Computed values

Calculations on Ga5AlN4As2 (P3m1) with PET-MAD-S 1.6 (machine-learned potential) yield a bulk modulus of 122 GPa.
With SevenNet-l3i5 (machine-learned potential), we obtain for InSc3O6 (Cm) a shear modulus (Hill average) of 46.82 GPa, a Young's modulus (Hill average) of 126.6 GPa, a Poisson's ratio (Hill average) of 0.352, a longitudinal speed of sound in a polycrystal of 6.747 km/s, a transverse speed of sound in a polycrystal of 3.223 km/s and an elastic Debye temperature of 462.1 K.
Calculations on AgNaHI (P4mm) with HSE06@PBE yield a computed smallest direct gap of 2.294 eV.
Calculations on LaGa3 (Pm-3m) with DFT-PBEsol yield an energy of formation of -0.52 eV/atom.
With rigid-ion Morse (force field), we obtain for Sn2SiGeO8 (Immm) a volume of 10.4 Å³/atom.
With DFT-PBE, we obtain for hexagonal CdTe an energy relative to the rocksalt structure of -175.6 meV/atom.
Calculations on GeSb4Te4 (P-3m1) with DFT-PBEsol (remark: doubtful: it includes the strain energy of another functional's geometry) yield an energy of formation of -0.08 eV/atom.
Calculations on Mo4GaTe8 (F-43m) with DFT-PBEsol (remark: doubtful: the average over energy may be far from the value at the Fermi level itself, and can even change the other way) yield a density of states within about 0.4 eV of the Fermi level of 0.394 states/eV per atom and a spin polarisation near the Fermi level of -20.00 %.
Calculations on TaCrN2 (P-6m2) with PET-OMat-S (machine-learned potential) (remark: not the ground state) yield a lowest optical phonon at the zone centre (negative if imaginary) of 178.7 cm⁻¹.
With vdW-DF-cx, we obtain for rock-salt TaC (Fm-3m) (remark: without LO-TO splitting) a top optical phonon of 557 cm-1.
Calculations on La2WO6 (I-42m) (-2% biaxial strain in the (001) plane) with DFT-PBEsol yield a computed smallest direct gap of 4.101 eV.
Calculations on half-Heusler ScAuSn with DFT-PBEsol yield a volume of 22.1 Å³/atom. Experiment gives it a volume of 22.04 Å³/atom (diffraction).
Calculations on MoSSe (P-3m1) with GW (G₀W₀@PBE) (remark: doubtful) yield a computed band gap of 1.14 eV. Experimentally, MoSSe (P3m1) has an optical gap of 1.78 eV (film, 1 layer, 0 K, photoluminescence of the neutral exciton).
With HSEsol, we obtain for Cr2PtSe2Te4 (P3m1) a computed band gap of 0.00 eV.
Calculations on a two-dimensional structure of Sc2SeTe2 with hybrid DFT (HSE06) yield an ionization energy of 5.71 eV.
Calculations on ordered Hf0.5Zr0.5Se2 (P-3m1) (+1.5% biaxial strain in the (0001) plane) with PET-OMat-S+D3(BJ) (machine-learned potential) (remark: without LO-TO splitting) yield a top optical phonon of 255 cm-1.